Simulation summary

According to r²SCAN, RbZn$_2$Br$_5$ in #5 (using the RbZn$_2$I$_5$ cell parameters) has a conduction-band effective mass of 0.46 m₀.
At the HSE12s level, Mo$_2$CrRuN$_4$ in #164 (P-3m1-ordered, unlike-pair fraction 18%) shows a calculated E$_g$ of 0.00 eV.
According to HSE06, Pb$_6$SiGeO$_2$ in #123 (remark: without LO-TO splitting) has a highest optical phonon frequency at Γ of 361 cm⁻¹.
At the rVV10 level, Hf2MnFeIr2Al2 in P-4m2 shows an elastic stiffness coefficient c$_{13}$ of 144.3 GPa, an elastic stiffness coefficient c$_{33}$ of 291.6 GPa, an elastic stiffness coefficient c$_{44}$ of 99.99 GPa, a maximum local spin moment of 0.985 Bohr magnetons, a magnetocrystalline anisotropy per atom (positive favours an easy axis over an easy plane) of -0.062 meV atom⁻¹ and a magnetocrystalline anisotropy energy density (positive for an easy axis) of -0.653 MJ/m³.
At the HSE06 level, LiGaSTe in #9 shows a density ρ of 3.985 g/cm³, a mean nearest-neighbour distance of 2.417 Å, a lattice constant a of 8.442 Å, a lattice parameter b of 8.476 Å, a c of 6.781 Å and a lattice angle β of the conventional cell of 125.7 °.
According to r2SCAN+rVV10, InCrGaF$_6$ in #5 has a net spin moment of 0.44 μB/atom.
At the PBEsol level, NiCoSi$_4$ in #166 shows a calculated E$_g$ of 0.00 eV.
At the r²SCAN level, Ba$_2$RhPdSn$_4$ in #38 (pressurized to 6 GPa) shows a lattice constant a of 7.547 Å, a lattice parameter b of 4.353 Å, a c of 12.15 Å, a density ρ of 7.977 g/cm³, a mean nearest-neighbour distance of 2.848 Å and a d$_{min}$(Sn–first shell) of 2.700 Å.
At the rev-vdW-DF2 level, Mo$_3$Se$_5$Te in #8 shows a mean atomic volume of 21.4 Å³ per atom.
At the r²SCAN level, Pb4Si3 in R3m shows a density ρ of 6.926 g/cm³, a mean nearest-neighbour distance of 2.688 Å, a lattice constant a of 4.236 Å, a c of 84.51 Å and an average distance from the Pb site to its 4 nearest neighbors of 2.907 Å.
Experiment gives C9H14Cl6N2O4 (P21) a = 6.337, b = 19.79, c = 6.947 Å (293 K, X-ray diffraction, on the paper's own axes). According to rVV10, C$_9$H$_{14}$Cl$_6$N$_2$O$_4$ in #4 has a lattice constant a of 6.289 Å, a lattice parameter b of 18.95 Å, a c of 6.829 Å, a density ρ of 1.753 g/cm³, a mean nearest-neighbour distance of 1.266 Å and a lattice angle β of the conventional cell of 96.41 °.
According to PBEsol, ordered Ga$_{0.25}$Al$_{0.75}$As in #160 (biaxially strained by -3% in the (0001) plane) has a total (electronic + ionic) dielectric constant of 12.1.
According to SOGGA, MnPtTe in #160 has a density of states within about 0.4 eV of the Fermi energy of 0.310 states/eV per atom and a maximum local spin moment of 4.093 Bohr magnetons.
According to PBEsol, Gd3AsO7 in C2221 (on the lattice of Gd3NbO7) has a mean nearest-neighbour distance of 2.057 Å and an average distance from the As site to its 6 nearest neighbors of 1.904 Å.
At the r2SCAN+rVV10 level, CaIn2O4 in R-3m shows a conduction-band effective mass of 0.30 m₀.
According to r²SCAN, TaW$_4$MoAs$_6$ in #156 (+0.8% [0001] uniaxial strain) has a mean atomic volume of 17.7 Å³ per atom.